Sm4GaSbS9 [Aea2]
functional: vdW-DF3-opt2
mean atomic volume: 22.5 Å³/atom
lab value: volume 22.52 Å³/atom (293 K, diffraction)

SrCd2Sb2 [P-3m1]
functional: vdW-DF3-opt2
lattice constant a: 4.741 angstrom
length of lattice vector c: 7.769 angstrom
lab value: a = 4.709, c = 7.822 Å (diffraction)

siderite (FeCO3) [R-3c]
functional: rev-vdW-DF2
remark: in its own antiferromagnetic order
magnetic moment: 0.00 Bohr magnetons per atom

tetragonal AuHf2 [I4/mmm]
functional: B3LYP
mean atomic volume: 21.1 Å³/atom
lab value: volume 20.19 Å³/atom (diffraction)

YCd4O(BO3)3 [Cm], on the r2SCAN structure
functional: LC-ωPBE
calculated energy band gap: 9.29 eV

hexagonal ZnCaOS [P6_3mc]
functional: AM05
lattice constant a: 3.735 angstrom
length of lattice vector c: 11.297 angstrom
lab value: a = 3.755 Å (hexagonal)

MnP-type NiSi [Pnma]
functional: PBE0
aggregate shear modulus: 95.0 GPa
tensile modulus (isotropic): 244 GPa
polycrystalline Poisson's ratio ν: 0.283
elastic stiffness constant C11: 306 GPa
elastic stiffness constant C12: 178 GPa
elastic stiffness constant C13: 89.8 GPa
lab value: NiSi (Pnma): Young's modulus 132 GPa (average for polycrystalline thin film)

perovskite MgKF3
functional: AM05
mean atomic volume: 13.0 Å³/atom
lab value: volume 12.67 Å³/atom (diffraction)